First-principles data

CuSe (space group #129)
functional: PBE+D3(BJ)
calculated VBM–CBM gap: 0.0 eV

Tl (space group Im-3m)
functional: DFT-r2SCAN
average Fermi velocity: 13.24 10⁵ m/s
G_H: 5.41 GPa
polycrystalline Young's modulus (Hill): 15.39 GPa
elastic stiffness c11: 36.83 GPa
elastic stiffness c12: 31.00 GPa
elastic stiffness c44: 8.18 GPa
lab value: C11 = 43 GPa (at 523 K, by inelastic neutron scattering), C12 = 39 GPa (at 523 K, by inelastic neutron scattering), C44 = 12 GPa (at 523 K, by inelastic neutron scattering); Tl (P63/mmc): shear modulus = 2.67 GPa, Young's modulus = 8.27 GPa

cubic perovskite CaPdH3
functional: DFT-r2SCAN
E_f: -0.6 eV atom⁻¹

TaNb6C7 (space group #166)
functional: r²SCAN+SOC
remark: doubtful: it includes the strain energy of another functional's geometry
E_f: -0.7 eV atom⁻¹

2H-MoTe2 (space group #194), +1.5% uniaxial strain along [11-20]
functional: DFT (LDA)
average volume per atom: 25 Å³ per atom
lab value: unstrained MoTe2 (P63/mmc): volume = 24.96 Å³/atom (diffraction)

TaNb5N6 (space group #189), +0.8% biaxial strain in the (0001) plane
functional: DFT-PBEsol
unit-cell edge length a: 5.159 Å
c: 5.490 Å
volumetric mass density: 9.574 g/cm^3
⟨d_NN⟩: 2.192 Å
d_min(Ta–first shell): 2.186 Å
maximum first-shell Ta–neighbour separation r_max: 2.186 Å

Fe2Sb (space group #129)
functional: DFT-PBE
remark: not the ground state
density of states N(E) averaged over approximately E_F ± 0.4 eV: 1.380 states/eV per atom
largest on-site spin moment: 2.355 μB

Hf3V2CN4 (space group #166)
functional: PET-OMat-S (machine-learned potential)
E_f: -1.4 eV atom⁻¹